Calculated properties

Task: estimate the PBE result for TiVGe2 in Pmm2, orthorhombic (+1.5% shear strain between [001] and [010]).
Answer: mean density of states in a window of roughly ±0.2 eV centred on EF 0.671 states/eV per atom, mean Fermi velocity ⟨vF⟩ 3.899 10⁵ m/s, ΔE vs. the undeformed cell 1.040 meV per atom and shear stress 1.445 GPa

Q: What does LDA (VWN) give for Ru3C in Cmcm, orthorhombic (at 6 GPa)?
A: The mean density of states in a window of roughly ±0.2 eV centred on EF is 0.923 states/eV per atom.

Task: estimate the SCAN result for CoAg3Cu2 in P4mm, tetragonal.
Answer: mean density of states in a window of roughly ±0.2 eV centred on EF 0.571 states/eV per atom, spin polarisation in the vicinity of the Fermi level -48.81 % and maximum local spin moment 1.991 μ_B

Q: What does PBE give for MoVSSe3 in P3m1, trigonal?
A: The mean density of states in a window of roughly ±0.2 eV centred on EF is 0.328 states/eV per atom, the spin polarisation in the vicinity of the Fermi level is -42.00 % and the maximum local spin moment is 0.677 μ_B.

Q: What does r2SCAN give for Sn in Fm-3m (+2.4% uniaxial strain along [111])?
A: The mean density of states in a window of roughly ±0.2 eV centred on EF is 0.498 states/eV per atom and the mean Fermi velocity ⟨vF⟩ is 15.88 10⁵ m/s.

Experimentally, Nb (Im-3m) has a plasma energy of 7.91 eV (from infrared Drude fit, optical) and a product of resistivity and mean free path of 3.72 10⁻¹⁶ Ω m² (the material constant of Mayadas et al.).
Q: What does LDA give for Nb in Im-3m?
A: The mean density of states in a window of roughly ±0.2 eV centred on EF is 1.460 states/eV per atom, the mean Fermi velocity ⟨vF⟩ is 5.802 10⁵ m/s, the directionally averaged bare plasma frequency is 9.638 eV and the bulk resistivity × MFP, directional mean is 3.757 10⁻¹⁶ Ω m².

Task: estimate the optB88-vdW result for PtPdGeSi in P21/m, monoclinic (+1% biaxial strain in the (100) plane, other dimensions held).
Answer: mean density of states in a window of roughly ±0.2 eV centred on EF 0.307 states/eV per atom, ΔE vs. the undeformed cell 2.867 meV per atom and mean in-plane stress σ∥ (positive = tensile) 2.564 GPa

Q: What does PBEsol+U give for cubic PbMoO3?
A: The mean density of states in a window of roughly ±0.2 eV centred on EF is 0.410 states/eV per atom.

Task: estimate the PBE result for WAs in I41md, tetragonal.
Answer: mean density of states in a window of roughly ±0.2 eV centred on EF 0.625 states/eV per atom and mean Fermi velocity ⟨vF⟩ 4.117 10⁵ m/s

Q: What does LDA give for ordered Cd0.5Mg0.5S0.75Te0.25 in Pmmm, orthorhombic (at 8 GPa)?
A: The mean density of states in a window of roughly ±0.2 eV centred on EF is 0.088 states/eV per atom.

Q: What does r2SCAN give for PtAu in R-3m, rhombohedral (-0.8% biaxial strain in the (0001) plane)?
A: The mean density of states in a window of roughly ±0.2 eV centred on EF is 0.488 states/eV per atom and the mean Fermi velocity ⟨vF⟩ is 7.405 10⁵ m/s.

Task: estimate the PBE result for RhCuAl2 in P4/mmm, tetragonal (on the lattice of NiCuAl2).
Answer: mean density of states in a window of roughly ±0.2 eV centred on EF 0.281 states/eV per atom and mean Fermi velocity ⟨vF⟩ 7.345 10⁵ m/s

Task: estimate the LDA result for gallium(III) antimonide in I-4m2, tetragonal (at 1 GPa).
Answer: mean density of states in a window of roughly ±0.2 eV centred on EF 0.390 states/eV per atom and mean Fermi velocity ⟨vF⟩ 11.96 10⁵ m/s

Task: estimate the LDA result for TaRuCo2 in P4/mmm, tetragonal (+3.6% shear strain between [110] and [001]).
Answer: mean density of states in a window of roughly ±0.2 eV centred on EF 1.008 states/eV per atom, mean Fermi velocity ⟨vF⟩ 3.348 10⁵ m/s, ΔE vs. the undeformed cell 9.837 meV per atom and shear stress 7.171 GPa

Q: What does PBE+D3(BJ) give for NbWSSe3 in P3m1, trigonal (+3% biaxial strain in the (0001) plane, other dimensions held)?
A: The mean density of states in a window of roughly ±0.2 eV centred on EF is 0.512 states/eV per atom, the ΔE vs. the undeformed cell is 23.26 meV per atom and the mean in-plane stress σ∥ (positive = tensile) is 6.111 GPa.

Q: What does LDA (VWN) give for PbAlGeH in P3m1 (+3% uniaxial strain along [0001])?
A: The mean density of states in a window of roughly ±0.2 eV centred on EF is 0.126 states/eV per atom.

Q: What does rev-vdW-DF2 give for Pt3PdGe2Si2 in Pm, monoclinic (-1.6% uniaxial strain along [100])?
A: The mean density of states in a window of roughly ±0.2 eV centred on EF is 0.256 states/eV per atom.

Task: estimate the r2SCAN result for Sn2Ga2S5 in P-3m1 (on the lattice of Ge2Ga2S5).
Answer: mean density of states in a window of roughly ±0.2 eV centred on EF 0.160 states/eV per atom

Task: estimate the BLYP result for IrMn in Pm-3m, cubic (on the lattice of IrAl).
Answer: mean density of states in a window of roughly ±0.2 eV centred on EF 0.861 states/eV per atom, mean Fermi velocity ⟨vF⟩ 3.412 10⁵ m/s, spin polarisation in the vicinity of the Fermi level 78.16 % and maximum local spin moment 3.280 μ_B

Task: estimate the PBEsol result for cobalt monosilicide in P63/mmc, hexagonal.
Answer: mean density of states in a window of roughly ±0.2 eV centred on EF 0.492 states/eV per atom, mean Fermi velocity ⟨vF⟩ 5.451 10⁵ m/s, shear modulus (VRH average) 47.00 GPa, Young's modulus (Voigt–Reuss–Hill average) 130.7 GPa and ΔE relative to P213 279.8 meV per atom

Q: What does optB88-vdW give for SnReS4 in P-6m2, hexagonal (+1.5% uniaxial strain along [1-100])?
A: The mean density of states in a window of roughly ±0.2 eV centred on EF is 0.355 states/eV per atom.

Q: What does r2SCAN give for WCo3 in Pm-3m, cubic?
A: The mean density of states in a window of roughly ±0.2 eV centred on EF is 0.344 states/eV per atom, the mean Fermi velocity ⟨vF⟩ is 3.320 10⁵ m/s, the spin polarisation in the vicinity of the Fermi level is -32.40 % and the maximum local spin moment is 0.458 μ_B.

Task: estimate the optB88-vdW result for TaNi3Cu3Ga in Pmmm, orthorhombic (at 4 GPa).
Answer: mean density of states in a window of roughly ±0.2 eV centred on EF 0.982 states/eV per atom

Task: estimate the LDA result for TiNbV2N4 in P3m1, trigonal.
Answer: mean density of states in a window of roughly ±0.2 eV centred on EF 0.443 states/eV per atom